Simulation summary

crystal  space group  case  method  remark  result  measured
WMoO4  P-6m2  Nb substituting for W, 1 in 4  r2SCAN+rVV10  -  theoretical gap between filled and empty levels 0.000 eV  -
RhF3  R-3c  (11-20) surface, 9.8 Å film  DFT (PBEsol)  -  surface energy 1.22 J/m2  -
(110)-oriented CsCl-type SiRu surface  -  6.2 Å film  DFT (PBE)  doubtful: it includes the strain energy of another functional's geometry  surface energy 1.62 J/m2  -
InGaAs2  -  slab model of the (100) surface, about 12 Å thick ({11-20} on the underlying hexagonal axes), with P for the outermost As  PBE+D4  -  theoretical band gap 0.95 eV  -
SnSiO4  Pmn21  (100) surface, 4.4 Å film  PBE+D3(BJ)  -  ionization energy 6.70 eV  -
cadmium selenide (CdSe)  -  slab model of the (10-10) surface, about 11 Å thick  hybrid DFT (HSE06)  -  electron affinity 4.13 eV  -
(0001)-oriented rhombohedral indium(III) oxide surface  -  9.7 Å film  PBE+D3  -  theoretical band gap 1.50 eV  bulk In2O3 (corundum type, R-3c): band gap = 3.0 eV (approximate)
PtPd3Ni2Si3  Amm2, #38  point defect Si_Ni^×, 36-atom cell, from the pure elements  DFT (PBEsol)  -  formation energy 2.37 eV  -
K3TaO8  I-42m, #121  point defect Nb_Ta, 1 in 4  DFT (r2SCAN)  -  lattice constant a 6.812 Å; lattice constant c 7.763 Å; mean distance from the doped site to its 8 nearest neighbours 2.030 Å; change in volume per atom -0.036 %  -
wurtzite InN  P63mc  (11-20) surface, 3.6 Å film  DFT (PBEsol)  -  theoretical band gap 1.07 eV  bulk InN (P63mc): band gap = 0.7 eV (photoluminescence)
NbMo3S8  Pmm2, #25  point defect V_S^× (site 4 of 4), 24-atom cell  r2SCAN+D3(BJ)  -  density of states within about 0.4 eV of the Fermi level 0.307 states/eV per atom  -
Li9Bi2Sb  Immm  (001) surface, 21.0 Å film  BLYP  -  surface energy 0.35 J/m2  -